First-principles data

We ran SevenNet-l3i5 (machine-learned potential) on CuSrBaO3 [Imm2] and found that its volume is 16 Å³/atom.
Experimentally, ZnTe (F-43m) has a volume of 28.08 Å³/atom (diffraction). We ran CHGNet 0.3.0 (machine-learned potential) on zinc telluride [R3m] and found that its volume is 30 Å³/atom.
We ran PBE on NiZnSn2 [P-3m1] (-3% biaxial strain in the (0001) plane) and found that its volume is 19 Å³/atom.
We ran LDA on CrAuO2 [C2/m] and found that its volume is 11 Å³/atom.
When AlBAs2 [Amm2] is calculated with r2SCAN+rVV10, the volume is 18 Å³/atom.
We ran EAM (force field) on Al2Ni2CoTi [Amm2] (uniaxially strained by +0.8% along [010]) (remark: doubtful: it relaxed to a cell whose proportions differ from the given one's by over 8%) and found that its volume is 14 Å³/atom.
In the lab, AuBr (I41/amd) shows a volume of 27.85 Å³/atom (diffraction). We ran LDA on I-gold monobromide [I41/amd] (remark: doubtful: it relaxed to a cell whose proportions differ from the given one's by over 8%) and found that its volume is 24 Å³/atom.
When SnTiPb2O6 [P4/mmm] (P4/mmm-ordered, unlike-pair fraction 67%) is calculated with PBE, the volume is 13 Å³/atom.
We ran PBEsol on hafnium zirconate [R-3m] (under an applied pressure of 6 GPa) and found that its volume is 11 Å³/atom.
Measurements on unstrained Cs2SnCl6 (Fm-3m) find a volume of 30.78 Å³/atom (diffraction). We ran PBEsol on vacancy-ordered double perovskite cesium hexachlorostannate(IV) [Fm-3m] (uniaxially strained by +2.4% along [001]) and found that its volume is 31 Å³/atom.
In experiments on unstrained NdOBr (P4/nmm), the volume is 20.49 Å³/atom (diffraction). We ran MACE-MPA-0 (machine-learned potential) on neodymium oxide bromide [Cmme] (uniaxially strained by -0.75% along [100]) and found that its volume is 21 Å³/atom.
We ran PBE on RuCoNiSi6 [Imm2] (+1% biaxial strain in the (001) plane) and found that its volume is 14 Å³/atom.